| Crystal | Symmetry | Case | Method | Remark | Result | measured |
|---|---|---|---|---|---|---|
| Cr$_{2}$ZrS$_{4}$ | C2/m, monoclinic | ferromagnetically ordered | r²SCAN | - | formation energy -1.26 eV/atom | - |
| Ca$_{2}$CdZnSe$_{4}$ | I$\bar{4}$2m, tetragonal | - | PET-OMat-S (machine-learned potential) | - | lowest optical phonon at the zone centre (negative if imaginary) 52.78 cm⁻¹ | - |
| Sr$_{6}$SnO$_{8}$ | Fm$\bar{3}$m, cubic | - | PBEsol | - | volume 17.2 Å³/atom | - |
| EuAg | Pnma | - | PBEsol | - | volume 27.1 Å³/atom | volume = 29.95 Å³/atom (diffraction) |
| Pd$_{12}$CuSn$_{3}$ | P4/mmm, tetragonal | - | r²SCAN | doubtful: the average over energy may be far from the value at the Fermi level itself, and can even change the other way | density of states within about 0.4 eV of the Fermi level 0.659 states/eV per atom | - |
| BeCd3SeTe3 | Amm2 | - | r²SCAN | - | formation energy -0.56 eV/atom | - |
| Rb$_{2}$TiWN$_{4}$ | I$\bar{4}$, tetragonal | ε$_{biax}$ = +2% in the (001) plane, all other strains zero | r²SCAN | - | hole mass (harmonic mean over directions) 0.700 m_e; energy relative to the unstrained cell 5.980 meV/atom; mean in-plane stress, positive in tension 2.427 GPa | - |
| Sr$_{2}$HgSn | Fm$\bar{3}$m, cubic | - | r²SCAN | - | volume 32.6 Å³/atom | - |
| BaSeCl | C2/m, monoclinic | in the BaSCl lattice | r²SCAN | - | hole mass (harmonic mean over directions) 1.822 m_e | - |
| Ba$_{2}$Sb$_{2}$O$_{7}$ | C2/m, monoclinic | - | r²SCAN | - | volume 20.0 Å³/atom | - |
| AuS | Fm-3m | - | LDA (VWN) | doubtful: it includes the strain energy of another functional's geometry | energy relative to the P21/c structure 136.1 meV/atom | - |
| Ga4AlB3Sb8 | Pmm2 | - | r²SCAN+D4 | - | calculated band gap 0.00 eV | - |
| C$_{16}$H$_{12}$N$_{2}$O$_{8}$PtS$_{4}$ | P$\bar{1}$, triclinic | under 8 GPa | r²SCAN+D3(BJ) | - | lowest optical phonon at the zone centre (negative if imaginary) 80.37 cm⁻¹ | - |
| scheelite-type barium molybdate | - | [100] axis strained uniaxially by +3% | r²SCAN | - | calculated smallest direct gap 4.401 eV | unstrained BaMoO4 (scheelite, I41/a): optical gap = 4.3 eV (powder, solid-state synthesis at 900 C, crystallite size 154 nm, UV-Vis absorption) |
| Hf$_{3}$Zr$_{2}$VN$_{6}$ | P3m1, trigonal | ε$_{biax}$ = +2% in the (0001) plane, all other strains zero | HISS | - | density of states within about 0.4 eV of the Fermi level 0.256 states/eV per atom; energy relative to the unstrained cell 18.63 meV/atom; mean in-plane stress, positive in tension 12.60 GPa | - |
| Rb2KNF6 | Fm-3m | - | HSE06 | - | calculated smallest direct gap 4.458 eV; hole mass (harmonic mean over directions) 2.214 m_e | - |
| YNi$_{4}$B | P6/mmm, hexagonal | under 7.5 GPa | PBEsol | - | density of states within about 0.4 eV of the Fermi level 0.550 states/eV per atom | - |
| Pb5S2Se2Te | C2/m | - | AM05 | - | calculated band gap 0.51 eV | - |
| ZnVPO6 | Cm | - | MS2 | doubtful: it includes the strain energy of another functional's geometry | formation energy -1.91 eV/atom | - |
| AuAgO$_{2}$ | R$\bar{3}$m, rhombohedral | - | LDA | without LO-TO splitting | highest zone-center phonon 543 cm-1 | - |
| Ca$_{5}$Pt$_{4}$ | C2/m, monoclinic | - | SevenNet-0 (machine-learned potential) | - | bulk modulus 58 GPa | - |
| RbKH$_{2}$I$_{4}$ | I422, tetragonal | [100] axis strained uniaxially by -1.5% | HSE06 | - | lattice constant c 27.40 Å; density 3.491 g/cm³; mean distance to the nearest neighbour 2.370 Å; shortest distance from K to its first shell of neighbours 3.727 Å; longest distance from K to its first shell of neighbours 3.828 Å; mean transverse strain 0.569 % | - |
| Cr$_{2}$TaMoC$_{4}$ | P2/m, monoclinic | - | MACE-MPA-0 (machine-learned potential) | without LO-TO splitting | highest zone-center phonon 587 cm-1 | - |
| KVS2O8 | C2/m | - | SCAN | - | largest spin moment on one atom 1.838 μB | - |